formula, symmetry, system, functional, volume [Å³/atom], lab value
Gd2Rh3Al, R-3m, at 7.5 GPa, r2SCAN, 17, -
bismuth orthoniobate, Cmc21, +0.75% biaxial strain in the (001) plane, MACE-MPA-0 (machine-learned potential), 15, unstrained BiNbO4 (P-1): volume = 13.55 Å³/atom (diffraction)